{"formula": "normal spinel Mg2TiO4", "sg": "Fd-3m", "xc": "PBE0", "calculated band gap [eV]": 7.0}
{"formula": "Nb₂ZnSe₆", "sg": "P4₂/mnm", "case": "at 6 gigapascals", "xc": "PBEsol", "average volume per atom [Å³ per atom]": 22}
{"formula": "AuCu3-type YTl3", "sg": "Pm-3m", "xc": "r2SCAN", "average band velocity magnitude at E_F [10⁵ m/s]": 6.791}
{"formula": "Mn₂NCl", "sg": "P3m1", "xc": "PBE", "calculated band gap [eV]": 0.0}
{"formula": "Al₃PAs₂", "sg": "Imm2", "case": "-1.5% axial strain in the [010] direction", "xc": "GFN1-xTB (tight binding)", "average volume per atom [Å³ per atom]": 21}
{"formula": "BaSi", "sg": "Cmcm", "xc": "LAK", "remark": "doubtful: it includes the strain energy of another functional's geometry", "E_form [eV atom⁻¹]": -0.4, "measured": "formation enthalpy -100.2 kJ/mol (powder, Knudsen effusion vapour pressures)"}
{"formula": "PtS2", "case": "sheet, +2% biaxial strain in its plane", "xc": "PBE", "hole eff. mass (directional harmonic avg.) [mₑ]": 0.815, "energy difference ΔE with respect to the unstrained lattice [meV atom⁻¹]": 9.231, "mean in-plane 2D stress (positive = tensile) [N/m]": 2.080}
{"formula": "rock-salt SnSb", "sg": "Fm-3m", "case": "+0.5% uniaxial strain along [001]", "xc": "LDA", "lowest ω_opt(Γ) (< 0 if imaginary) [cm-1]": 75.02}
{"formula": "YCs₂AsSe", "sg": "P6̄m2", "case": "(0001) in-plane biaxial strain of -1%", "xc": "SevenNet-l3i5+D3(BJ) (machine-learned potential)", "average volume per atom [Å³ per atom]": 43}
{"formula": "L12 Pt3Sn", "sg": "Pm-3m", "xc": "MACE-MPA-0 (machine-learned potential)", "average volume per atom [Å³ per atom]": 17, "measured": "volume 16.00 Å³/atom (diffraction)"}
{"formula": "AlNiCoTi", "sg": "P4mm", "xc": "PBE", "lattice constant a [angstrom]": 2.986, "lattice constant c [angstrom]": 5.730, "ρ [g cm⁻³]": 6.256, "mean NN distance [angstrom]": 2.530}
{"formula": "Sn₃CuO₄", "sg": "P4mm", "case": "(001) in-plane biaxial strain of +2%", "xc": "rev-vdW-DF2", "(001) out-of-plane strain [%]": -2.348}
{"formula": "Sn₃Ag₅Au₄", "sg": "P3m1", "case": "(0001) in-plane biaxial strain of +1.2%", "xc": "PET-OMat-S (machine-learned potential)", "average volume per atom [Å³ per atom]": 20}
{"formula": "Zr₂PbCaO₆", "sg": "P4/mmm", "xc": "PBEsol", "E_form [eV atom⁻¹]": -2.9}
{"formula": "Al3PAsSb", "sg": "Imm2", "xc": "PET-MAD-S 1.6 (machine-learned potential)", "average volume per atom [Å³ per atom]": 24}
{"formula": "β-Ga2O3", "sg": "C2/m", "xc": "PET-MAD-S 1.6 (machine-learned potential)", "average volume per atom [Å³ per atom]": 11, "measured": "volume 10.44 Å³/atom (273 K, diffraction)"}
{"formula": "CuTe2Cl", "case": "sheet, +2.4% biaxial strain in its plane", "xc": "PET-MAD-S 1.6+D3(BJ) (machine-learned potential)", "energy difference ΔE with respect to the unstrained lattice [meV atom⁻¹]": 4.592, "mean in-plane 2D stress (positive = tensile) [N/m]": 0.576}
{"formula": "PdPtCoFe", "sg": "Pmmm", "xc": "MACE-MPA-0 (machine-learned potential)", "K_0 [GPa]": 197}
{"formula": "B₃N₂As", "sg": "C2/m", "xc": "GFN1-xTB (tight binding)", "K_0 [GPa]": 130}
{"formula": "In2Al3NP4", "sg": "Cm", "xc": "PBEsol", "minimum distance from N to its nearest neighbors [angstrom]": 2.060, "first-shell N bond distance (max.) [angstrom]": 2.209}
{"formula": "Ga₂PdAu", "sg": "Fm3̄m", "xc": "LDA+SOC", "calculated band gap [eV]": 0.0}
{"formula": "Co₂Hf", "sg": "Fd3̄m", "xc": "PBEsol", "average volume per atom [Å³ per atom]": 13, "measured": "volume 13.68 Å³/atom (diffraction)"}
{"formula": "B₃Al₂Sb₅", "sg": "C2", "xc": "PBEsol", "hole eff. mass (directional harmonic avg.) [mₑ]": 0.180}
{"formula": "ordered In₀.₇₅Ga₀.₂₅Se₀.₇₅S₀.₂₅", "sg": "P3m1", "case": "at 8 gigapascals", "xc": "PET-OMat-S+D3(BJ) (machine-learned potential)", "remark": "without LO-TO splitting", "highest Γ-point phonon frequency [cm-1]": 310}